Computed values

MS-PBEl gives ordered ScSe₀.₅S₀.₅ (space group R3m) a formation energy from the elements of -1.76 eV atom⁻¹. DFT-r2SCAN predicts that ordered Mg₀.₂₅Hg₀.₇₅S₀.₅Te₀.₅ (space group R3m) has a formation energy from the elements of -0.39 eV atom⁻¹. PBEsol+SOC predicts that K3Ag3P2 (space group R-3m) (remark: doubtful: it includes the strain energy of another functional's geometry) has a formation energy from the elements of -0.32 eV atom⁻¹. DFT (LDA) predicts that NbRu₂In (space group Fm3̄m) has a formation energy from the elements of -0.23 eV atom⁻¹. DFT-HSE06 gives LuPO₄ (space group P4/nbm) a formation energy from the elements of -3.05 eV atom⁻¹. Measurements on LuPO4 (I41/amd) find a formation enthalpy of -1956 kJ/mol (powder, 298.15 K, oxide-melt solution calorimetry). revTPSS predicts that Mg₄SnSb (space group P4/mmm) has a formation energy from the elements of -0.19 eV atom⁻¹. DFT-r2SCAN predicts that VRe2 (space group I4/mmm) has a formation energy from the elements of -0.25 eV atom⁻¹. PET-OMat-S+D3(BJ) (machine-learned potential) predicts that HfVI₆ (space group P3̄1m) (remark: not the ground state) has a formation energy from the elements of -1.06 eV atom⁻¹.